Simulation summary

| formula | symmetry | theory | volume [Å³/atom] | expt. |
|---|---|---|---|---|
| hausmannite (trimanganese tetraoxide) | - | vdW-DF-cx | 10.9 | volume 11.21 Å³/atom (diffraction) |
| CeRh3 | Pm-3m | hybrid DFT (HSE06) | 16.1 | volume 16.28 Å³/atom (diffraction) |
| Sc2Co | I4/mcm | PBE+D3 | 17.8 | volume 19.04 Å³/atom (diffraction) |
| ErAu2 | I4/mmm | vdW-DF2 | 22.9 | volume 19.94 Å³/atom (diffraction) |
| RbCuZrSe3 | Cmcm | HSE06+D3 | 23.6 | - |
| NH4Cl | P-43m | vdW-DF3-opt2 | 9.2 | - |
| xenotime ytterbium orthophosphate | - | r2SCAN0 | 11.5 | volume 11.52 Å³/atom (diffraction) |
| CZTSe | I-42m | MS2 | 23.0 | volume 22.93 Å³/atom (diffraction) |